Computed values

When NiAs-type barium oxide (uniaxially strained by +2.4% along [1-100], zero transverse strain) is calculated with rigid-ion Morse (force field), the wavenumber of the lowest-lying optical phonon at the Brillouin zone centre (negative if imaginary) is 81.40 cm-1.
We ran HSE12 on BaPt3 [R-3m] and found that its average volume per atom is 24.5 Å^3/atom.
When BiInSb2Te6 [Imm2, no. 44] is calculated with r²SCAN (remark: without LO-TO splitting), the highest-frequency Γ mode without LO–TO splitting is 137 cm-1.
We ran HSE06 on ordered Sn0.125Ge0.75Si0.125 [I-4, no. 82] ((001) in-plane biaxial strain of +1%) and found that its calculated smallest direct gap is 0.612 eV, its E(ε) − E(0) is 1.956 meV/atom and its average in-plane stress (tensile positive) is 1.289 GPa.
We ran HSE06 on Hf2MoVN2 [Pm, no. 6] and found that its calculated band gap is 0.00 eV.
When MgMoAu2 [P4/mmm, no. 123] is calculated with PET-OMAD-S (machine-learned potential), the c44 is 93.11 GPa, the Hill-averaged Poisson ratio is 0.332, the longitudinal sound speed in the polycrystalline material is 4.176 km s⁻¹, the speed of sound (shear waves, polycrystal) is 2.094 km s⁻¹ and the elastic-constant Debye temperature T_D is 276.1 K.
We ran PBEsol on CsK2Na2H5 [C2/m, no. 12] and found that its formation energy from the elements is -0.16 eV/atom.
We ran MS1 on Be2Mg2SeTe3 [R3m, no. 160] and found that its formation energy from the elements is -0.76 eV/atom.
When tetragonal Zr2Fe is calculated with PBEsol, the average volume per atom is 18.0 Å^3/atom. When it is measured, the volume is 19.01 Å³/atom (diffraction).
When AgCuV2O4 [P-6m2, no. 187] is calculated with HSE06 (remark: doubtful: it relaxed to a cell whose proportions differ from the given one's by over 8%), the average volume per atom is 11.9 Å^3/atom.
When BaIrNiCu [R3m, no. 160] ((0001) in-plane biaxial strain of -0.8%) is calculated with PET-OMat-S (machine-learned potential), the E(ε) − E(0) is 2.162 meV/atom and the average in-plane stress (tensile positive) is -2.027 GPa.
When Zn2HgSeTe2 [Cm, no. 8] is calculated with r²SCAN, the wavenumber of the lowest-lying optical phonon at the Brillouin zone centre (negative if imaginary) is 30.80 cm-1.